DFT results

| Crystal | Symmetry | System | Functional | Remark | Result | experiment |
|---|---|---|---|---|---|---|
| beta-tin Si | I41/amd | - | PET-OMAD-S (machine-learned potential) | - | volume per atom 15 Å^3/atom | Si (Fd-3m): volume = 20.02 Å³/atom (diffraction) |
| monoclinic InN5Sc2Y2 | #12 | (100) face, slab thickness = 18.8 Å | LDA | - | WF 3.4 eV | - |
| Hf5Al2C3 | R-3m | neutral C-on-Al antisite, 30-atom cell, from the pure elements | PBE | - | formation energy E_f 3.0 eV | - |
| cubic strontium chloride | - | neutral chlorine vacancy, supercell of 24 atoms, under strontium-rich conditions | LAK | doubtful: it includes the strain energy of another functional's geometry | formation energy E_f 0.5 eV | - |
| tetragonal ordered InSe0.5S0.5 | #123 | - | AM05 | - | density of electronic states g(E) within roughly 0.4 eV on either side of the Fermi level 0.450 states/eV per atom | - |
| spinel cobalt gallate | - | neutral gallium vacancy, 28 atoms per supercell | HSE06 | - | calculated ε(lowest unoccupied) − ε(highest occupied) 0.000 eV | - |
| monoclinic S5SeZn6 | #8 | phosphorus incorporated on the sulfur sublattice (site 1 of 5), 1 of 10 replaced | PBE | - | a 20.24 angstrom; cell parameter along the b axis 3.872 angstrom; cell parameter along the c axis 6.738 angstrom; mean dopant–neighbour distance over the 4 closest atoms 2.328 angstrom; relative change in volume per atom 0.137 % | - |
| orthorhombic MgF2 (magnesium fluoride) | #74 | neutral fluorine vacancy (2-fold site), 24 atoms per supercell | LDA | - | total magnetization of the cell 1 Bohr magnetons; highest spin moment of any atom 0.063 Bohr magnetons | - |
| tetragonal AgBrCl3Li3 | #107 | - | HSE06@PBE | - | calculated minimum direct band gap 4.782 eV | - |
| BN | F-43m | (110) surface, 5.1 Å film | HSE06@PBE | - | calculated minimum direct band gap 4.961 eV | BN (hexagonal (layered), P63/mmc): smallest direct gap = 6.42 eV (film, 300 K, photocurrent excitation spectroscopy) |
| trigonal CaCd2Sb2 | #164 | - | PBE+D3(BJ) | doubtful: it includes the strain energy of another functional's geometry | heat of formation -0.5 eV/atom | - |
| epsilon-FeSi-type nickel monosilicide | - | - | vdW-DF-C09 | - | density of electronic states g(E) within roughly 0.2 eV on either side of the Fermi level 0.326 states/eV per atom | - |
| RuAl2 | I4/mmm | (110) surface, 8.8 Å film | WC | doubtful: it includes the strain energy of another functional's geometry | surface formation energy 1.9 J m-2 | - |
| beta-germanium nitride | - | (0001) face, slab thickness = 7.8 Å | PBE | - | surface formation energy 1.9 J m-2 | - |
| orthorhombic ordered Hf0.5Ti0.5S2 | #18 | - | HSEsol | - | calculated energy gap 1.2 eV | - |
| orthorhombic ordered Ta0.25Nb0.75O2 | #65 | (010) face, slab thickness = 7.0 Å | LDA | - | WF 4.4 eV | - |
| orthorhombic GeSiW | #63 | (010) face, slab thickness = 16.1 Å | WC | - | density of electronic states g(E) within roughly 0.2 eV on either side of the Fermi level 0.475 states/eV per atom | - |
| trigonal MoSeTe | #164 | 2D form, 4L | PBE+D3(BJ) | - | electron affinity 3.7 eV | - |
| monoclinic ordered AlSe0.75S0.25 | #8 | - | r2SCAN+D3(BJ) | - | calculated width of the largest electronic gap close to EF 1.570 eV; calculated ε(lowest unoccupied) − ε(highest occupied) 1.570 eV | - |
| rock-salt indium monotelluride | - | (001) face, slab thickness = 9.2 Å | PBE | - | density of electronic states g(E) within roughly 0.2 eV on either side of the Fermi level 0.398 states/eV per atom | - |
| CdCl2 | R-3m | sheet, 1 layer | rVV10 | - | ionisation energy 8.1 eV | - |
| cubic DyNiSb | #216 | (110) face, slab thickness = 4.4 Å | PBEsol | - | WF 3.2 eV | - |
| rhombohedral BiSbV3 | #166 | - | MS2 | doubtful: it includes the strain energy of another functional's geometry | heat of formation -0.1 eV/atom | - |
| monoclinic In2O3 (indium oxide) | #11 | - | PBEsol | - | volume per atom 12 Å^3/atom | In2O3 (R-3c): volume = 12.61 Å³/atom (diffraction) |
| orthorhombic As2Ba2Sn | #36 | - | PBEsol | - | elastic Debye temperature θD 190.6 K | - |
| orthorhombic O6Si2Ti | #21 | - | MACE-MPA-0 (machine-learned potential) | - | heat of formation -3.0 eV/atom | - |
| Al4P3N | P-43m | - | PBEsol | - | heat of formation -0.6 eV/atom | - |
| orthorhombic BiPO4 (bismuth phosphate) | #63 | (100) face, slab thickness = 10.5 Å | PBEsol | - | ionisation energy 7.4 eV | - |
| MnFe | P4/mmm | (110) surface, 5.1 Å film | MEAM (force field) | - | surface formation energy 2.0 J m-2 | - |
| hexagonal ordered Ta0.5Nb0.5C | #187 | (11-20) face, slab thickness = 3.7 Å | r2SCAN | - | surface formation energy 2.3 J m-2 | - |
| orthorhombic Ag4Cs3KO4 | #44 | - | MACE-MPA-0 (machine-learned potential) | - | heat of formation -0.9 eV/atom | - |
| trigonal MgGeN2 (magnesium germanium nitride) | #156 | (11-20) face, slab thickness = 8.1 Å | PBE | - | electron affinity 4.2 eV | - |